Calculated properties

[GGA-PBEsol] Fe2SeTe [Pmmn], (100) face, film 3.9 angstroms in thickness: vacuum work function = 4.5 eV
[DFT-LDA] Al2In3P4As [R3m], (11-20) face, film 4.0 angstroms in thickness: EA = 3.9 eV
[PBE0@PBE] SnSrO3 [Imma]: calculated band-gap energy = 4.1 eV [measured: SnSrO3 (Pnma): band gap = 3.88 eV (powder, optical absorption edge)]
[GGA-PBE] WMo3S8 [Cm]: mh* (harmonic average over directions) = 0.715 m0
[GGA-PBEsol] BiAs [C2/m], (100) surface, 3.6 Å film (remark: doubtful): N(E) within ~0.2 eV of EF = 0.088 states/eV per atom
[GGA-PBE] Al2GaN3 [R3], substitutional tin on the gallium site (Sn_Ga) (site 1 of 2), 1 in every 8 substituted: cell parameter a = 5.499 Å, unit cell dimension c = 15.44 Å, doped-site bond distance d_avg, averaged over the 4 nearest neighbours = 2.145 Å, lattice volume change on a per-atom basis = 2.029 %
[revPBE] IrWO5 [Pm]: magnetic moment = 0.0 μ_B/atom
[PBE+D3(BJ)] Sn2S3Se [P3m1], As substituting for S (site 3 of 3), 1 in 12: cell parameter a = 3.753 Å, unit cell dimension c = 11.23 Å, doped-site bond distance d_avg, averaged over the 3 nearest neighbours = 2.698 Å, lattice volume change on a per-atom basis = -2.031 %
[r²SCAN] VNbO4 [I41md], (110) surface, 7.0 Å film: valence band maximum below the vacuum level = 5.4 eV
[GGA-PBEsol] MoVC [I-4m2]: stiffness matrix element C33 = 268.6 GPa, stiffness matrix element C44 = 121.3 GPa
[vdW-DF-C09] SnGeSeTe [R3m], (11-20) face, film 14.9 angstroms in thickness (remark: doubtful: the k-points may have missed a band edge, or a crossing of bands): valence band maximum below the vacuum level = 4.8 eV
[GGA-PBEsol] K4ZnAs2 [R-3m], neutral K interstitial, 28-atom cell: largest host-atom relaxation distance = 0.441 Å
[PBE+D3(BJ)] WHf3S5Se3 [Pm]: average distance between Hf and its 6 nearest neighbours = 2.590 Å
[GGA-PBE] SnGe3 [P63mc], neutral Ge-on-Sn antisite, 32-atom cell: N(E) within ~0.4 eV of EF = 0.098 states/eV per atom
[rVV10] alpha-GeS (remark: doubtful): mh* (harmonic average over directions) = 0.505 m0 [measured: hole mass = 2.44 m_e (orthorhombic layered, along c, 77 K, ARPES)]
[optB88-vdW] cristobalite-type BPO4 [I-4], Ge substituting for B, 1 in 5 (remark: doubtful: it includes the strain energy of another functional's geometry): substitution energy E_sub = 5.4 eV
[GGA-PBEsol] Al2NiMn [P4/mmm], (110) face, film 5.9 angstroms in thickness: magnetic moment = 0.7 μ_B/atom
[PET-OMat-S (machine-learned potential)] Li2Ga2AlGe [P1]: B0 = 48 GPa
[TPSS] BiSb3SeTe5 [Cm], neutral hydrogen in an interstitial position (H_i), 30-atom supercell, referenced to the pure elements (remark: doubtful: it includes the strain energy of another functional's geometry): ΔEf = 1.3 eV
[PBE+D3(BJ)] HfSeTe [P3m1], 2D sheet, 2L: cleaving energy = 0.4 J/m^2
[HSE06@PBE] Al4PAs3 [Cm], (010) face, film 10.0 angstroms in thickness: calculated band-gap energy = 1.5 eV
[PET-OMAD-S (machine-learned potential)] Pd4Te5Se3 [P3m1]: G_VRH = 23.84 GPa, VRH-averaged elastic modulus E = 64.36 GPa, highest phonon frequency at q = 0 for the cell used in the calculation = 194.9 cm^-1, energy of mixing ΔE_mix (reference states: PdTe2 and PdSe2, both in space group P-3m1) = 3.455 meV atom⁻¹, Voigt-Reuss-Hill Poisson ratio ν_VRH = 0.350, longitudinal wave velocity of the polycrystalline aggregate = 3.550 km s⁻¹
[GGA-PBE] WZrC2 [P-6m2], (11-20) face, film 9.1 angstroms in thickness: N(E) within ~0.2 eV of EF = 0.606 states/eV per atom
[GGA-PBEsol] Cd2SnPb2S5 [R3m], (11-20) face, film 4.0 angstroms in thickness: specific surface energy = 0.2 J/m^2